Calculated properties

crystal, symmetry, case, experiment, theory, remark, result
Cd3Zn3Se2Te4, Pm, "Cl substituting for Se (next to 4 Cd), 1 in 4", -, DFT-HSE06, -, calculated widest gap near the Fermi level 1.382 eV; calculated gap between filled and empty levels 0.000 eV
RhSrKH6, F-43m, -, -, DFT-HSE06, -, calculated widest gap near the Fermi level 4.378 eV; calculated gap between filled and empty levels 4.378 eV
Zn3V2O8 (zinc orthovanadate), Cmce, "Re_{V} center, 1 out of 4", "undoped Zn3V2O8 (Cmce): band gap 2.96 eV (powder, UV-vis absorption edge with integrating sphere)", DD-PBE0, doubtful, calculated widest gap near the Fermi level 2.380 eV
TaNbO5, C2, "F substituting for O (site 1 of 6), 1 in 30", -, DFT-HSE06, -, calculated widest gap near the Fermi level 3.260 eV; calculated gap between filled and empty levels 1.127 eV; net spin moment of the cell 1 μB; largest spin moment on one atom 0.429 μB
La2CaSe4, P2/m, -, -, DFT-HSE06, -, calculated widest gap near the Fermi level 2.035 eV; calculated gap between filled and empty levels 2.035 eV
Bi2TeO5, Aem2, "Al_{Te} center, 1 out of 4", undoped Bi2TeO5 (Aem2): band gap 3.21 eV, rVV10, -, calculated widest gap near the Fermi level 1.808 eV; calculated gap between filled and empty levels 0.171 eV
ordered GaP0.25As0.75, P3m1, "neutral V_{As} center (site 1 of 6), 48-atom host supercell", "GaP0.25As0.75 (alloy, F-43m): band gap 1.72 eV (film, photoluminescence)", DFT-HSE06, -, calculated widest gap near the Fermi level 0.365 eV; calculated gap between filled and empty levels 0.000 eV
Sr2CdO3, Imm2, "Zn substituting for Cd, 1 in 5", -, DFT-HSE06, -, calculated widest gap near the Fermi level 2.889 eV; calculated gap between filled and empty levels 2.889 eV
Na2SiTeO6, R3, "Se_{Te} center, 1 out of 4", -, r2SCAN+D3(BJ), -, calculated widest gap near the Fermi level 3.926 eV; calculated gap between filled and empty levels 3.926 eV
Ge2OF4, Cc, "neutral V_{O} center, 28-atom host supercell", -, DFT (LDA), -, calculated widest gap near the Fermi level 3.340 eV; calculated gap between filled and empty levels 3.340 eV
Al4Ga3P6As, R3m, "neutral V_{Al} center (site 4 of 4), 42-atom host supercell", -, DFT-HSE06, -, calculated widest gap near the Fermi level 0.934 eV; calculated gap between filled and empty levels 0.000 eV; net spin moment of the cell 3 μB; largest spin moment on one atom 0.405 μB
AgNCO, P21/m, "Pt_{Ag} center, 1 out of 8", -, HSE06+D3(BJ), -, calculated widest gap near the Fermi level 2.747 eV; calculated gap between filled and empty levels 1.319 eV; net spin moment of the cell 1 μB; largest spin moment on one atom 0.397 μB
ZnCd5Se6, P1, "Au_{Cd} center (site 1 of 5), 1 out of 10", -, DFT-HSE06, -, calculated widest gap near the Fermi level 1.041 eV; calculated gap between filled and empty levels 0.000 eV
enargite-type copper thiophosphate, -, "Se_{S} center (site 1 of 3), 1 out of 16", -, r2SCANh, -, calculated widest gap near the Fermi level 1.972 eV; calculated gap between filled and empty levels 1.972 eV
beta-TaNO, -, -, "optical gap 2.4 eV (at an unstated temperature, by diffuse reflectance)", DFT-r2SCAN, -, calculated widest gap near the Fermi level 2.347 eV; calculated gap between filled and empty levels 2.347 eV
HfTi2GeO8, Cm, "Bi substituting for Ti (5-fold site), 1 in 6", -, vdW-DF-C09, -, calculated widest gap near the Fermi level 1.511 eV; calculated gap between filled and empty levels 0.178 eV
CoBaF6, R-3m, "neutral V_{Ba} center, 32-atom host supercell", -, BEEF-vdW, doubtful, calculated widest gap near the Fermi level 0.810 eV
Pb3MgS2Se2, Pmm2, "neutral V_{Se} center (site 1 of 2), 32-atom host supercell", -, DFT-HSE06, -, calculated widest gap near the Fermi level 0.649 eV; calculated gap between filled and empty levels 0.649 eV
monoclinic zinc tungstate, -, -, -, PBEsol0, -, calculated widest gap near the Fermi level 5.217 eV; calculated gap between filled and empty levels 5.217 eV
Ca3Ba3As2P4, P-62m, "neutral As_{i} center, 36-atom host supercell", -, PBEsol+D3(BJ), -, calculated widest gap near the Fermi level 0.456 eV; calculated gap between filled and empty levels 0.000 eV
MgHg3Te4, R3m, -, -, DFT-HSE06, -, calculated widest gap near the Fermi level 0.434 eV; calculated gap between filled and empty levels 0.434 eV
AuRbF6, R-3, "neutral F_{i} center, 24-atom host supercell", -, DFT-HSE06, -, calculated widest gap near the Fermi level 3.870 eV; calculated gap between filled and empty levels 3.870 eV; net spin moment of the cell 1 μB; largest spin moment on one atom 0.764 μB
Ge5SSe3Te, R3m, "Sn substituting for Ge (next to 3 S), 1 in 20", -, r2SCAN+rVV10, -, calculated widest gap near the Fermi level 0.374 eV; calculated gap between filled and empty levels 0.374 eV
MgCdZnSe3, Imm2, -, -, DFT-HSE06, -, calculated widest gap near the Fermi level 2.428 eV; calculated gap between filled and empty levels 2.428 eV